Simulation summary

Crystal  Symmetry  Case  Method  Calculated electronic band gap [eV]  measured
rutile vanadium dioxide  P42/mnm  uniaxially strained by -1% along [001]  LDA  0.00  unstrained VO2 (monoclinic M): band gap 0.7 eV (approximate, insulating low-temperature phase)
orthorhombic SnMgO2  Imma  -  HSE06  2.58  -
orthorhombic CuSe2NbO7  Cmcm  -  B3LYP  1.69  -
cubic Ca3PCl3  -  -  HSE06@PBE  2.86  -
rhombohedral Sc2InGaO6  R3  -  PW91  3.08  -
monoclinic Ti2HfMoC4  P2/m  uniaxially strained by +1.2% along [001]  PBE  0.00  -
orthorhombic SnGe3S4  Cmmm  in the SnGe3Se4 lattice  r2SCAN  0.00  Ge0.75Sn0.25S (Pnma): band gap 1.4 eV (nanostructure, diffuse reflectance)
tetragonal LiKBr2  P4/mmm  -  HSE06@PBE  3.97  -